LiICl2 [R-3m] by DFT-LDA => relative permittivity εr (electronic contribution, averaged over directions) 3.417, zero-frequency electronic refractive index (directional average) 1.849
orthorhombic HgZn2Se3 [Immm, #71] by DFT-LDA => volume per atom 20 Å3/atom
orthorhombic AgCu3O2 [Cmce, #64], under biaxial strain of -2% in the (001) plane by DFT-LDA => electron band mass 0.81 mₑ
Ga2BiSe4 [P4/nnc] by DFT (PBEsol) => calculated min. direct gap 1.925 eV
Rb3K3Ag2O2 [P-4m2] by DFT (PBE) => a 5.544 angstrom, cell length c 11.06 angstrom, density 3.037 g/cc, ⟨dNN⟩ 2.975 angstrom
HfZrO4 [P-4m2] by r2SCAN meta-GGA => calculated min. direct gap 4.926 eV
orthorhombic PbSnSSe [Pmm2, #25], under biaxial strain of -0.75% in the (001) plane by DFT (PBE) (remark: without LO-TO splitting) => highest Γ-point phonon frequency 161 cm⁻¹
monoclinic Ti4FeS8 [C2/m, #12], under an applied pressure of 5 GPa by DFT (PBEsol) => near-Fermi-level density of states (DOS, window half-width ≈ 0.4 eV) 0.438 states/eV per atom
ScInGa2O6 [R3], +1.5% biaxial strain in the (0001) plane by HSEsol => calculated min. direct gap 3.990 eV
rhombohedral In [R-3m, #166] by DFT (PBEsol) => volume per atom 26 Å3/atom [experimental value: In (I4/mmm): volume = 26.14 Å³/atom (diffraction)]
h-BN, under biaxial strain of -3% in the (0001) plane by rev-vdW-DF2 => lattice strain Δd/d0 of the (0001) planes -0.566 %
WTe2, isolated sheet by rev-vdW-DF2 (remark: without LO-TO splitting) => highest Γ-point phonon frequency 241 cm⁻¹